DFT results

PtPd<sub>2</sub> in P-3m1, trigonal (+3% biaxial strain in (0001), no Poisson relaxation) was studied in hybrid DFT (HSE06) (remark: without LO-TO splitting), where its top zone-centre optical mode equals 171 cm-1.

Within SevenNet-0 (machine-learned potential), TaRuAl in P-62m, hexagonal (remark: without LO-TO splitting) is found to have a top zone-centre optical mode of 296 cm-1.

TaRhCo in P63/mmc (+3% biaxial strain in the (0001) plane, other dimensions held) was studied in DFT (r2SCAN) (remark: without LO-TO splitting), where its top zone-centre optical mode equals 254 cm-1.

Within PET-MAD-S 1.6 (machine-learned potential), KRhO<sub>2</sub> in Fd-3m, cubic (remark: without LO-TO splitting) is found to have a top zone-centre optical mode of 553 cm-1.

Within DFT (PBEsol), VRuAs in F-43m, cubic (remark: without LO-TO splitting) is found to have a top zone-centre optical mode of 264 cm-1.

NbVW in P-3m1, trigonal (+1.8% shear, axes [0001] and [1-100]) was studied in HISS (remark: doubtful: it relaxed to a cell whose proportions differ from the given one's by over 8%; without LO-TO splitting), where its top zone-centre optical mode equals 297 cm-1.

Within DFT (PBEsol), GeTe2 in P3121 (remark: without LO-TO splitting) is found to have a top zone-centre optical mode of 207 cm-1.

Within DFT (r2SCAN), Ba<sub>2</sub>LaNbO<sub>6</sub> in I4/m, tetragonal (+1.6% strain applied along the [100] axis) (remark: without LO-TO splitting) is found to have a top zone-centre optical mode of 765 cm-1.

Within MACE-MPA-0 (machine-learned potential), InGaBAlP4 in Pm (remark: without LO-TO splitting) is found to have a top zone-centre optical mode of 504 cm-1.

Within PET-OMAD-S (machine-learned potential), Zr<sub>6</sub>Al<sub>2</sub>GaC<sub>3</sub> in C2/m, monoclinic ((001) biaxial strain, ε = -1%) (remark: without LO-TO splitting) is found to have a top zone-centre optical mode of 610 cm-1.

Within hybrid DFT (HSE06), hexagonal diplatinum silicide (remark: without LO-TO splitting) is found to have a top zone-centre optical mode of 390 cm-1.

Within hybrid DFT (HSE06), FeB-type hafnium monosilicide (remark: without LO-TO splitting) is found to have a top zone-centre optical mode of 410 cm-1.

LaPd<sub>2</sub> in Fd-3m, cubic was studied in hybrid DFT (HSE06) (remark: without LO-TO splitting), where its top zone-centre optical mode equals 226 cm-1.

Within PET-OMat-S (machine-learned potential), Cd<sub>2</sub>GeSiP<sub>4</sub> in I-4, tetragonal (at a pressure of 3 GPa) (remark: without LO-TO splitting) is found to have a top zone-centre optical mode of 469 cm-1.

IrAgCu2 in P4/mmm was studied in PET-OMat-S (machine-learned potential) (remark: without LO-TO splitting), where its top zone-centre optical mode equals 218 cm-1.

Within DFT (r2SCAN), AcInF<sub>6</sub> in R-3m, rhombohedral (at a pressure of 8 GPa) (remark: without LO-TO splitting) is found to have a top zone-centre optical mode of 607 cm-1.

GaAlP<sub>2</sub> in P-4m2, tetragonal (at a pressure of 6 GPa) was studied in DFT (PBEsol) (remark: without LO-TO splitting), where its top zone-centre optical mode equals 470 cm-1.

CsAg<sub>2</sub>Br<sub>3</sub> in Immm, orthorhombic (keeping the CsAg<sub>2</sub>Cl<sub>3</sub> lattice) was studied in DFT (PBEsol) (remark: without LO-TO splitting), where its top zone-centre optical mode equals 199 cm-1.

BaTaNO<sub>2</sub> in P4mm, tetragonal was studied in SevenNet-l3i5 (machine-learned potential) (remark: without LO-TO splitting), where its top zone-centre optical mode equals 664 cm-1.

Au<sub>2</sub>In<sub>3</sub> in P-3m1, trigonal was studied in DFT (LDA) (remark: without LO-TO splitting), where its top zone-centre optical mode equals 145 cm-1.

Sr<sub>3</sub>Ag<sub>2</sub>Mg<sub>2</sub>P<sub>4</sub> in P-3m1, trigonal ((10-10) biaxial strain, ε = -1%) was studied in DFT (r2SCAN) (remark: without LO-TO splitting), where its top zone-centre optical mode equals 350 cm-1.

Within PET-OMat-S+D3(BJ) (machine-learned potential), beta-InSe in P63/mmc (+2% uniaxial strain along [1-100]) (remark: without LO-TO splitting) is found to have a top zone-centre optical mode of 219 cm-1. When unstrained InSe (P63/mmc) is measured, the highest zone-centre phonon is 227 cm⁻¹ (micro-Raman at room temperature).

Within DFT (r2SCAN), Y2Mn2CoCuGe4 in C222 (remark: without LO-TO splitting) is found to have a top zone-centre optical mode of 280 cm-1.

MgCd<sub>3</sub>Se<sub>2</sub>Te<sub>2</sub> in Amm2, orthorhombic was studied in PET-MAD-S 1.6 (machine-learned potential) (remark: without LO-TO splitting), where its top zone-centre optical mode equals 264 cm-1.